Simulation summary

We ran DFT (LDA) on 1T-SnSe₂ (P-3m1) and found that its volume is 24.5 Å³/atom. In experiments on SnSe2 (P-3m1), the volume is 25.64 Å³/atom (diffraction).
We ran PW91 on Cd₃SeTe₂ (P-3m1) (remark: doubtful) and found that its density of states within about 0.2 eV of the Fermi level is 0.340 states/eV per atom.
We ran PET-OMat-S (machine-learned potential) on chalcopyrite CuInSe2 (I-42d) (+2.4% biaxial strain in the (100) plane) and found that its energy relative to the unstrained cell is 4.797 meV/atom and its mean in-plane stress, positive in tension is 1.265 GPa.
When Sc₂O₂Se (I4/mmm) is calculated with MACE-MPA-0 (machine-learned potential), the volume is 14.9 Å³/atom.
We ran DFT-PBE on Y₂InGaO₆ (P-6m2) and found that its hole mass (harmonic mean over directions) is 1.169 m_e.
When Sc₆BN₇ (C2/m) is calculated with DFT-PBEsol, the density is 4.279 g/cm³, the mean distance to the nearest neighbour is 2.111 Å, the lattice constant a is 13.85 Å, the lattice constant b is 3.046 Å, the lattice constant c is 7.601 Å and the β of the conventional cell is 113.6 °.
We ran PBE+D3(BJ) on CaMgCd₂Cl₈ (P2/m) (+3.38% shear strain between [010] and [100]) and found that its mean distance to the nearest neighbour is 2.598 Å, its shortest distance from Cd to its first shell of neighbours is 2.623 Å and its longest distance from Cd to its first shell of neighbours is 2.688 Å.
We ran HSE06@PBE on alpha-LiAlO₂ (R-3m) (+1% biaxial strain in the (0001) plane, other dimensions held) and found that its computed band gap is 8.00 eV.
We ran DFT-r2SCAN on a two-dimensional (2D) nanosheet of InGaSe₂ and found that its computed smallest direct gap is 1.989 eV.
We ran HSE06@PBE on a two-dimensional (2D) nanosheet of PbO (-1% biaxial strain in its plane) and found that its electron affinity is 1.82 eV.
We ran DFT-PBE on MnFePtNi5 (Immm) and found that its density is 10.39 g/cm³, its mean distance to the nearest neighbour is 2.519 Å, its lattice constant a is 7.236 Å, its lattice constant b is 7.272 Å and its lattice constant c is 7.278 Å.
When SiC (P3m1) (+3.38% shear strain between [0001] and [1-100]) is calculated with DFT-PBEsol, the static dielectric constant is 10.6. In experiments on unstrained SiC (3C and 6H), the static permittivity is 9.7.
When Ni₃Ag₃Sn₂ (Pm) is calculated with PET-OMat-S (machine-learned potential) (remark: without LO-TO splitting), the highest zone-center phonon frequency is 226 cm-1.
We ran DFT-PBEsol on FePdPt2 (Pmmm) (+0.75% shear strain between [010] and [100]) and found that its net magnetic moment is 0.00 μB/atom.
When Sn₆As₃I₂Cl (C2/m) is calculated with MACE-MPA-0 (machine-learned potential), the volume is 30.4 Å³/atom.
We ran DFT (LDA) on HfZr₂TiO₈ (Pmm2) (at 10 GPa) and found that its lattice constant a is 3.456 Å, its lattice constant b is 6.906 Å, its lattice constant c is 4.987 Å, its density is 7.489 g/cm³, its mean distance to the nearest neighbour is 1.981 Å and its shortest distance from Zr to its first shell of neighbours is 1.979 Å.